With HSE12, we obtain for In₂NSc₆ (#225) a density of states within about 0.2 eV of the Fermi level of 0.670 states/eV per atom.

With GGA-PBEsol, we obtain for Ga₄NiRu₃ (#166) a density of states within about 0.2 eV of the Fermi level of 0.334 states/eV per atom.

With HSE, we obtain for OTi (#216) a density of states within about 0.2 eV of the Fermi level of 0.667 states/eV per atom, a spin polarisation near the Fermi level of 42.39 % and a largest spin moment on one atom of 0.145 μB.

With LDA, we obtain for AgGaPdPt (#99) a density of states within about 0.2 eV of the Fermi level of 0.263 states/eV per atom and a mean Fermi velocity of 9.002 10⁵ m/s.

Calculations on MgY3Ga2 (P4/mmm) with vdW-DF2 yield a density of states within about 0.2 eV of the Fermi level of 0.713 states/eV per atom.

With MS-PBEl, we obtain for MnCu4Al5 (P4/mmm) a density of states within about 0.2 eV of the Fermi level of 0.256 states/eV per atom and a largest spin moment on one atom of 1.185 μB.

With GGA-PBEsol, we obtain for L21 Co₂SnTi (ε_biax = +3% in the (110) plane, all other strains zero) a density of states within about 0.2 eV of the Fermi level of 0.365 states/eV per atom, a mean Fermi velocity of 2.939 10⁵ m/s, a spin polarisation near the Fermi level of 53.79 %, a largest spin moment on one atom of 1.053 μB, an energy relative to the unstrained cell of 28.94 meV/atom and a mean in-plane stress, positive in tension of 10.95 GPa. In the lab, unstrained Co2SnTi (Fm-3m) shows an ordered moment of 1.03 μB (for Co, Moment per Co).

Calculations on Al₄Fe₅V (#123) with GGA-PBEsol yield a density of states within about 0.2 eV of the Fermi level of 0.797 states/eV per atom, a spin polarisation near the Fermi level of -60.43 %, a largest spin moment on one atom of 0.681 μB, a magnetocrystalline anisotropy (positive for an easy axis) of -0.010 meV/atom, a magnetocrystalline anisotropy per volume (positive for an easy axis) of -0.137 MJ/m³ and an orbital moment of the most magnetic element of 0.022 μB.

Calculations on Sc3Tl (Pm-3m) with vdW-DF-cx yield a density of states within about 0.2 eV of the Fermi level of 1.989 states/eV per atom, a mean Fermi velocity of 1.548 10⁵ m/s, a shear modulus (Hill average) of 30.68 GPa, a Young's modulus (Hill average) of 79.78 GPa, an elastic constant C11 of 96.75 GPa and an elastic constant C12 of 51.40 GPa.

With BEEF-vdW, we obtain for InGa2 (I4/mmm) (+2% biaxial strain in the (001) plane) a density of states within about 0.2 eV of the Fermi level of 0.447 states/eV per atom and a mean Fermi velocity of 12.34 10⁵ m/s.

Calculations on BiGaSn (#107) with mBEEF yield a density of states within about 0.2 eV of the Fermi level of 0.486 states/eV per atom and a mean Fermi velocity of 11.28 10⁵ m/s.

Calculations on Ir₄PdSc₅ (#123) with BEEF-vdW yield a density of states within about 0.2 eV of the Fermi level of 0.314 states/eV per atom.

Calculations on BaCu₂P₂ (#139) with LDA yield a density of states within about 0.2 eV of the Fermi level of 0.497 states/eV per atom.

Calculations on In₃Ni₄Ti (#139) with r²SCAN-L yield a density of states within about 0.2 eV of the Fermi level of 0.433 states/eV per atom.

Calculations on Co₄NiRh₃ (#6) with GGA-PBEsol (remark: doubtful) yield a density of states within about 0.2 eV of the Fermi level of 1.321 states/eV per atom.

Calculations on α-Sn (sheared by +1.5% between the [001] and [110] axes) with rev-vdW-DF2 yield a density of states within about 0.2 eV of the Fermi level of 0.091 states/eV per atom, an energy relative to the unstrained cell of 0.479 meV/atom and a shear stress of 0.304 GPa.

With HSE, we obtain for GeTe₂ (#140) a density of states within about 0.2 eV of the Fermi level of 0.116 states/eV per atom.

Calculations on FeGe₂HfSc (#12) with HSE yield a density of states within about 0.2 eV of the Fermi level of 0.435 states/eV per atom.

With r²SCAN+SOC, we obtain for InSn₄Sr (#71) a density of states within about 0.2 eV of the Fermi level of 0.377 states/eV per atom.

Calculations on W₃Zr₅ (#123) (in the Ta₅W₃ lattice) with MN15-L yield a density of states within about 0.2 eV of the Fermi level of 1.337 states/eV per atom.

With r²SCAN, we obtain for C₃NbTa₃W₂ (#156) a density of states within about 0.2 eV of the Fermi level of 0.333 states/eV per atom, a shear modulus (Hill average) of 154.9 GPa, a Young's modulus (Hill average) of 392.9 GPa, an elastic constant C11 of 509.4 GPa, an elastic constant C12 of 152.3 GPa and an elastic constant C13 of 174.0 GPa.

With GGA-PBEsol, we obtain for AgMg₄Pt₂ (#166) (-1.6% equibiaxial strain in (0001)) a density of states within about 0.2 eV of the Fermi level of 0.362 states/eV per atom, an energy relative to the unstrained cell of 5.046 meV/atom and a mean in-plane stress, positive in tension of -2.636 GPa.

Calculations on NbSi₄Ti₂V (#47) with LDA yield a density of states within about 0.2 eV of the Fermi level of 0.576 states/eV per atom.

With PBEsol+D3(BJ), we obtain for CuSb₂Sn (#122) a density of states within about 0.2 eV of the Fermi level of 0.501 states/eV per atom.

Calculations on Ag₄Al₃ (#107) with revTPSS (remark: doubtful) yield a density of states within about 0.2 eV of the Fermi level of 0.396 states/eV per atom.

With WC, we obtain for Y4PdNi2Zn (R-3m) a density of states within about 0.2 eV of the Fermi level of 0.745 states/eV per atom.

With PBEsol+SOC, we obtain for Fe₇Pt (#139) a density of states within about 0.2 eV of the Fermi level of 0.604 states/eV per atom, a largest spin moment on one atom of 2.672 μB and a largest orbital moment on one atom, in size of 0.101 μB.

Calculations on CoIrMgSn (#216) (+3% equibiaxial strain in (110)) with WC yield a density of states within about 0.2 eV of the Fermi level of 0.479 states/eV per atom, a mean Fermi velocity of 3.871 10⁵ m/s, a spin polarisation near the Fermi level of 33.64 % and a largest spin moment on one atom of 0.376 μB.

With WC, we obtain for Ag₂Al₅Ti (#139) (in the TiCo₂Al₅ lattice) a density of states within about 0.2 eV of the Fermi level of 0.381 states/eV per atom.

With rev-vdW-DF2, we obtain for MoReS₄ (#187) a density of states within about 0.2 eV of the Fermi level of 0.591 states/eV per atom, a spin polarisation near the Fermi level of 8.94 % and a largest spin moment on one atom of 0.239 μB.

Calculations on HfIn₅Ir (#123) with r²SCAN yield a density of states within about 0.2 eV of the Fermi level of 0.409 states/eV per atom, a shear modulus (Hill average) of 31.98 GPa, a Young's modulus (Hill average) of 86.54 GPa, an elastic constant C11 of 155.8 GPa, an elastic constant C12 of 57.93 GPa and an elastic constant C13 of 78.22 GPa.

With PBEsol+SOC, we obtain for CuGd₂Zn₂ (#12) a density of states within about 0.2 eV of the Fermi level of 0.979 states/eV per atom, a largest spin moment on one atom of 6.831 μB and a largest orbital moment on one atom, in size of 0.088 μB.